We ran MS2 on zincblende gallium arsenide (space group F4̄3m) (uniaxial [111] strain of -4.5%) and found that its average volume per atom is 22.4 Å3/atom. When unstrained GaAs (F-43m) is measured, the volume is 22.59 Å³/atom (diffraction).
We ran PET-OMat-S (machine-learned potential) on CuAu-ordered In₀.₅Ga₀.₅P (space group P4̄m2) and found that its average volume per atom is 23.6 Å3/atom.
When Ca2Mn3O5 (space group Cmmm) is calculated with PBE+U, the average volume per atom is 13.6 Å3/atom.
We ran GFN1-xTB (tight binding) on zincblende gallium phosphide (space group F4̄3m) and found that its average volume per atom is 22.5 Å3/atom. As measured, it has a volume of 20.24 Å³/atom (diffraction).
When RuNiSi₄ (space group R3̄m) (under 4 GPa) is calculated with GGA-PBEsol, the average volume per atom is 13.6 Å3/atom.
When GeSi4C5 (space group I-4m2) (-2.4% uniaxial strain along [110]) is calculated with GFN1-xTB (tight binding), the average volume per atom is 11.4 Å3/atom.
When ordered Hf₀.₅Ti₀.₅O₂ (space group Pmn2₁) is calculated with GGA-PBE, the average volume per atom is 19.0 Å3/atom.
When CsTlF2 (space group P4/mmm) is calculated with r²SCAN+D3(BJ), the average volume per atom is 24.1 Å3/atom.